DFT results

Formula, Space group, System, experiment, Functional, Remark, Result
CuAl, Pm-3m, -, -, LAK, -, "density of states N(E) averaged over approximately E_F ± 0.2 eV 0.311 states/eV per atom; average v_F 8.167 10⁵ m/s; Drude plasma energy ħω_p averaged over directions 7.079 eV; bulk resistivity × MFP, directional mean 10.19 10⁻¹⁶ Ω m²"
β-cobalt aluminide, -, at p = 3 GPa, "CoAl (Pm-3m) at ambient pressure: melting point 1628 °C, or 1901 K", DFT (PBEsol), -, density of states N(E) averaged over approximately E_F ± 0.2 eV 0.393 states/eV per atom; average v_F 3.012 10⁵ m/s; T_m 2320 K
strontium cobalt tungstate (Sr2CoWO6), #225, at p = 2 GPa, "Sr2CoWO6 (P21/c) at ambient pressure: ordered moment 2.35 μB (powder, for Co, 4 K, neutron diffraction)", r2SCAN meta-GGA, -, density of states N(E) averaged over approximately E_F ± 0.2 eV 0.454 states/eV per atom; spin polarization near E_F -100 %; largest single-site spin moment (m_max) 2.712 Bohr magnetons
Fe4Co3Ni, #123, sheared by +3.38% between the [100] and [001] axes, -, DFT (PBE), -, density of states N(E) averaged over approximately E_F ± 0.2 eV 0.965 states/eV per atom; spin polarization near E_F -70.18 %; largest single-site spin moment (m_max) 2.752 Bohr magnetons
Au3PdSn4, #164, -, -, DFT (PBEsol), -, density of states N(E) averaged over approximately E_F ± 0.2 eV 0.321 states/eV per atom
Pb2ZnTe3, #139, at p = 2 GPa, -, DFT (PBEsol), doubtful, density of states N(E) averaged over approximately E_F ± 0.2 eV 0.097 states/eV per atom
NbMo, #221, -, -, MS2, -, "density of states N(E) averaged over approximately E_F ± 0.2 eV 0.583 states/eV per atom; average v_F 8.409 10⁵ m/s; Drude plasma energy ħω_p averaged over directions 8.276 eV; bulk resistivity × MFP, directional mean 6.440 10⁻¹⁶ Ω m²"
C15 CaPd2, Fd-3m, at 6 GPa, -, DFT (PBE), -, density of states N(E) averaged over approximately E_F ± 0.2 eV 0.566 states/eV per atom
WC-type vanadium carbide, -, "(0001)-plane biaxial strain: +2%, cell clamped out of plane", -, WC, -, density of states N(E) averaged over approximately E_F ± 0.2 eV 0.682 states/eV per atom; average v_F 2.744 10⁵ m/s; spin polarization near E_F -6.17 %; largest single-site spin moment (m_max) 0.660 Bohr magnetons; total energy per atom referenced to zero strain 13.30 meV atom⁻¹; mean in-plane stress (negative in compression) 11.35 GPa
WTi3Si4, Pmm2, -4.5% uniaxial strain along [001], -, DFT (PBE), -, density of states N(E) averaged over approximately E_F ± 0.2 eV 0.554 states/eV per atom; total energy per atom referenced to zero strain 11.38 meV atom⁻¹; uniaxial stress σ (positive in tension) -4.585 GPa
FeCo2NiB4, #6, -, -, MS2, doubtful, density of states N(E) averaged over approximately E_F ± 0.2 eV 0.211 states/eV per atom
VHfSSe3, Pm, -, -, r2SCAN+rVV10, -, density of states N(E) averaged over approximately E_F ± 0.2 eV 0.330 states/eV per atom; spin polarization near E_F 65.19 %; largest single-site spin moment (m_max) 1.408 Bohr magnetons
TiWN2, R-3m, -, -, DFT (PBE), -, density of states N(E) averaged over approximately E_F ± 0.2 eV 0.533 states/eV per atom; average v_F 6.015 10⁵ m/s
TiMoN2, P-6m2, -2.4% uniaxial strain along [1-100], -, DFT (PBE), -, density of states N(E) averaged over approximately E_F ± 0.2 eV 0.558 states/eV per atom; average v_F 2.501 10⁵ m/s; total energy per atom referenced to zero strain 7.882 meV atom⁻¹; uniaxial stress σ (positive in tension) -10.81 GPa
ordered HgS0.5Se0.5, #166, same cell size and shape as Cd2SSe, -, RPBE, -, density of states N(E) averaged over approximately E_F ± 0.2 eV 0.476 states/eV per atom; average v_F 5.187 10⁵ m/s
NiFe, #187, -1.6% [1-100] uniaxial strain, "unstrained NiFe (alloy, Fm-3m): ordered moment 2.6 μB (for Fe, neutron diffuse scattering)", DFT (PBE), -, density of states N(E) averaged over approximately E_F ± 0.2 eV 0.888 states/eV per atom; average v_F 3.264 10⁵ m/s; spin polarization near E_F -57.02 %; largest single-site spin moment (m_max) 2.499 Bohr magnetons; total energy per atom referenced to zero strain 1.868 meV atom⁻¹; uniaxial stress σ (positive in tension) -2.888 GPa
C15 ScIr2, -, -, -, DFT (PBEsol), -, density of states N(E) averaged over approximately E_F ± 0.2 eV 0.648 states/eV per atom; Hill shear modulus 111.1 GPa; Hill-averaged Young's modulus 288.6 GPa; second-order elastic constant C11 346.8 GPa; second-order elastic constant C12 184.8 GPa; second-order elastic constant C44 137.4 GPa
VNbC2, #123, same cell size and shape as ZrNbC2, -, DFT (PBE), -, density of states N(E) averaged over approximately E_F ± 0.2 eV 0.672 states/eV per atom; average v_F 4.102 10⁵ m/s; Hill shear modulus 124.8 GPa; Hill-averaged Young's modulus 286.9 GPa; second-order elastic constant C11 311.6 GPa; second-order elastic constant C12 29.52 GPa
ordered Ge0.2Si0.8C, #160, -, -, optB88-vdW, -, density of states N(E) averaged over approximately E_F ± 0.2 eV 0.168 states/eV per atom
yttrium orthoferrite (YFeO3), #221, -, -, r2SCAN meta-GGA, -, density of states N(E) averaged over approximately E_F ± 0.2 eV 0.336 states/eV per atom; spin polarization near E_F -46.32 %; largest single-site spin moment (m_max) 3.329 Bohr magnetons
Sn2GeSi, R3m, -1.2% uniaxial strain along [11-20], -, DFT (PBE), -, density of states N(E) averaged over approximately E_F ± 0.2 eV 0.196 states/eV per atom; average v_F 5.065 10⁵ m/s; total energy per atom referenced to zero strain 0.800 meV atom⁻¹; uniaxial stress σ (positive in tension) -0.683 GPa
Na6ZnSn2, #12, -, -, revTPSS, -, density of states N(E) averaged over approximately E_F ± 0.2 eV 0.104 states/eV per atom
RuCo, #164, same cell size and shape as RuRh, -, DFT (PBE), -, "density of states N(E) averaged over approximately E_F ± 0.2 eV 1.219 states/eV per atom; average v_F 3.288 10⁵ m/s; spin polarization near E_F -22.37 %; largest single-site spin moment (m_max) 1.740 Bohr magnetons; Drude plasma energy ħω_p averaged over directions 5.812 eV; bare in-plane plasma frequency ω_p,ab 5.801 eV"
YCoTeSe, #156, -, -, DFT-LDA, -, density of states N(E) averaged over approximately E_F ± 0.2 eV 0.684 states/eV per atom; average v_F 3.133 10⁵ m/s
BC2O, #25, same cell size and shape as BC2N, -, MS2, -, density of states N(E) averaged over approximately E_F ± 0.2 eV 0.188 states/eV per atom; average v_F 6.312 10⁵ m/s
Zr2TiNbC2Si2, Pmm2, "+1.6% biaxial strain in the (010) plane, other dimensions held", -, r2SCAN meta-GGA, -, density of states N(E) averaged over approximately E_F ± 0.2 eV 0.493 states/eV per atom; total energy per atom referenced to zero strain 7.691 meV atom⁻¹; mean in-plane stress (negative in compression) 4.886 GPa
Hf2W, #69, -, -, DFT (PBEsol), -, density of states N(E) averaged over approximately E_F ± 0.2 eV 1.351 states/eV per atom; average v_F 3.578 10⁵ m/s
Li2O3, #224, -, -, r2SCAN meta-GGA, doubtful, density of states N(E) averaged over approximately E_F ± 0.2 eV 0.380 states/eV per atom
Sr2RhO2S2, I4/mmm, -, -, DFT (PBEsol), doubtful, density of states N(E) averaged over approximately E_F ± 0.2 eV 0.725 states/eV per atom
ordered Ga0.75In0.25Bi, #8, -, -, DFT (PBE), doubtful, density of states N(E) averaged over approximately E_F ± 0.2 eV 0.084 states/eV per atom
Sc2AlAs3, P-6m2, -, -, r2SCAN meta-GGA, -, density of states N(E) averaged over approximately E_F ± 0.2 eV 0.162 states/eV per atom
ZrPtSe4, P2/m, at 8 GPa, -, r2SCAN+rVV10, doubtful, density of states N(E) averaged over approximately E_F ± 0.2 eV 0.078 states/eV per atom